Computed values

[r2SCAN] LuNi₄Cd (F4̄3m): volume = 14 Å³ per atom
[r2SCAN+D3(BJ)] GaSi₂P (I4̄2d): volume = 20 Å³ per atom
[HSE06] Ta2TiMo5 (Fmmm): volume = 16 Å³ per atom
[PBEsol] HfZrCN (I4̄m2): volume = 12 Å³ per atom
[PBEsol] Mg4AuCu2Al (C2/m): volume = 17 Å³ per atom
[PET-MAD-S 1.6 (machine-learned potential)] Ra₂TeH₂ (I4/mmm): volume = 31 Å³ per atom
[PBEsol] magnesium monoxide (P6₃mc): volume = 12 Å³ per atom [experimental value: MgO (Fm-3m): volume 9.33 Å³/atom (diffraction)]
[PBEsol] Pb₄CdTe₃S₂ (Imm2): volume = 29 Å³ per atom
[r2SCAN] Al₄Zr₃O₁₂ (R3̄): volume = 10 Å³ per atom
[r2SCAN] WSTe (F4̄3m): volume = 23 Å³ per atom
[PBEsol] ordered Al₀.₂In₀.₈P₀.₄Sb₀.₆ (Cm): volume = 29 Å³ per atom
[PET-OMat-S (machine-learned potential)] hexagonal trinickel nitride: volume = 10 Å³ per atom
[PBEsol] ordered MgAl₁.₅Ga₀.₅O₄ (Cm): volume = 10 Å³ per atom
[HSE06] Ti₃AlC (Pm3̄m): volume = 14 Å³ per atom
[GAM] Pt₅In₂Ga (Pbam): volume = 17 Å³ per atom
[HSE06] LaCsSTe (R3m): volume = 38 Å³ per atom
[r2SCAN] Sc₃BiTe₂ (I4/mmm): volume = 26 Å³ per atom
[HSE06] Sr2Ni5PdSn (Cm): volume = 17 Å³ per atom
[PBEsol] Cs₂RbMg₁₂As₉ (Cmmm): volume = 26 Å³ per atom
[SevenNet-l3i5 (machine-learned potential)] V2MnPd6 (C2/m): volume = 15 Å³ per atom
[rev-vdW-DF2] ZrSn3TeS7 (Pm): volume = 24 Å³ per atom
[r2SCAN] SrZrN2 (Imma): volume = 15 Å³ per atom
[PET-MAD-S 1.6 (machine-learned potential)] ordered NbAs₀.₅P₀.₅ (Cm): volume = 17 Å³ per atom
[r2SCAN] Ti₅Zn₄Ga (P4/mmm): volume = 15 Å³ per atom
[PET-OMAD-S (machine-learned potential)] Rb₂K₂AuBr₂Cl (P2/m): volume = 37 Å³ per atom
[PET-OMat-S (machine-learned potential)] MgScHf (P4/nmm): volume = 23 Å³ per atom
[PBEsol] Ba₃AuAg₃ (C2/m): volume = 32 Å³ per atom
[PET-OMat-S+D3(BJ) (machine-learned potential)] ordered Hf₀.₅Zr₀.₅Se₁.₅Te₀.₅ (C2/m): volume = 26 Å³ per atom
[vdW-DF3-opt1] Tl2HgSnTe4 (I-42m): volume = 32 Å³ per atom [experimental value: volume 31.54 Å³/atom (175 K, diffraction)]
[HISS] VZnPt₇ (Imm2): volume = 15 Å³ per atom
[HSE06] RbKAgAs (P2₁/m): volume = 32 Å³ per atom
[r2SCAN] Ti₆TaCo₅ (Immm) (remark: doubtful): volume = 14 Å³ per atom